First-principles data

With DFT-HSE06, we obtain for KScTi2O6 in #123 (at the lattice parameters of KScHf2O6) a computed band-gap energy of 2.55 eV.

Calculations on ScCoO3 in #99 (under 3 GPa pressure) with TPSS yield a net magnetic moment μ of 0.40 μ_B/atom.

Measurements on unstrained Sb (R-3m) find a volume of 30.21 Å³/atom (299 K, diffraction). Calculations on gray antimony (Sb) (-1.5% axial strain in the [1-100] direction) with SevenNet-l3i5 (machine-learned potential) yield an average volume per atom of 32.0 A^3/atom.

Calculations on B2 AuZn with SevenNet-0 (machine-learned potential) (remark: without LO-TO splitting) yield a highest Γ-point phonon frequency of 104 cm⁻¹.

Calculations on Sc4YBN6 in #156 with MACE-MPA-0 (machine-learned potential) yield an average volume per atom of 13.9 A^3/atom.

In experiments on YAlO3 (P63/mmc) at ambient pressure, the volume is 12.34 Å³/atom (diffraction). Calculations on cubic perovskite yttrium orthoaluminate (under 15 GPa pressure) with DFT-PBE yield an average volume per atom of 9.6 A^3/atom.

Calculations on ordered W0.25Mo0.75Se2 in #44 ((010) plane strained biaxially by +1.6%) with PET-MAD-S 1.6+D3(BJ) (machine-learned potential) yield an average volume per atom of 21.3 A^3/atom.

With r2SCAN+rVV10, we obtain for a 2D slab of ordered W0.5Mo0.5S1.5Se0.5 (remark: doubtful) a conduction band minimum below the vacuum level of 4.27 eV.

With DFT-PBE, we obtain for SrHfBi2Sb4 in #123 (+3% biaxial strain parallel to (001), zero out-of-plane strain) (remark: doubtful) a DOS at the Fermi level of 0.554 states/eV per atom.

Calculations on Sn5S3Se7 in P3m1 with DFT (LDA) yield a formation energy of -0.39 eV atom⁻¹.

Calculations on InSnO3Br in #47 with DFT-r2SCAN (remark: doubtful) yield a D(E) averaged from about 0.2 eV below to about 0.2 eV above E_F of 0.053 states/eV per atom.

Calculations on Pd8Pb3Si in #187 with DFT-r2SCAN yield a theoretical density of 11.99 g/cm³, an avg. NN distance r_NN of 2.628 Å, a lattice parameter along the a axis of 4.522 Å, a unit-cell parameter c of 11.74 Å and a mean distance between the Pb site and its first-shell neighbors of 2.880 Å.